Simulation summary

DFT (PBEsol) gives the (101) surface plane of Ag1 In4 Rh5 (P4/mmm) (6.2 Å slab) a DOS near EF (about ±0.2 eV) of 0.721 states/eV per atom.
hybrid DFT (HSE06) gives Cd4 Pt1 (I4/m) a computed band gap of 0.00 eV.
DFT (r2SCAN) gives the Cd_{Pd} defect (next to 2 Ga, 2 Ge and 7 Pd) in Ga1 Ge2 Pd8 (Immm) (6.25% Cd-doped) a cell length a of 3.899 Å, a b-axis length of 7.242 Å, a c-axis length of 11.96 Å, a mean dopant-site bond length (CN = 11) of 2.860 Å and a volume change per atom of 2.091 %.
r2SCAN+SOC predicts that SrLa3MgIn3 (R3m) (remark: doubtful: it includes the strain energy of another functional's geometry) has an energy of mixing ΔE_mix (reference states: La4MgIn3 and Sr4MgIn3, both in space group R-3m) of -3.092 meV/atom.
hybrid DFT (HSE06) predicts that the neutral v_{O} defect (site 1 of 3) in Sr2Sb2O7 weberite (44 atoms/cell) has a mean outward NN displacement Δr around the defect of -0.066 Å and a maximum atomic displacement in the host lattice of 0.149 Å.
DFT (PBEsol) gives Bi1 In1 O3 (R3c) a volume of 14.3 Å^3/atom. Experimentally, Bi1 In1 O3 (Pna21) has a volume of 13.99 Å³/atom (diffraction).
hybrid DFT (HSE06) gives the (110) surface of LaTa2Fe3 (P4/mmm) (8.6 Å film) a computed band gap of 0.00 eV.
MS-B86bl gives the (100) surface plane of Ir1 Ru3 (Pmmn) (8.5 Å slab) a surface energy γ of 2.86 J/m2.
DFT (PBEsol) gives Ba1 O3 Sn1 (Imma) a cell length a of 5.828 Å, a b-axis length of 8.237 Å and a c-axis length of 5.838 Å.
hybrid DFT (HSE06) predicts that the (101) surface plane of Ge1 Hf1 Ta1 (P4/nmm) (10.2 Å slab) has a DOS near EF (about ±0.2 eV) of 0.609 states/eV per atom.
DFT (r2SCAN) gives the neutral v_{Ge} defect in Ge2 Ni1 Sr1 (R-3m) (32 atoms/cell) a DOS near EF (about ±0.4 eV) of 0.362 states/eV per atom.
DFT (r2SCAN) gives the Bi_{Fe} defect in L12 Fe3Pt (Pm-3m) (on 1 of 24 sublattice sites) (remark: doubtful) a substitution energy of 1.47 eV.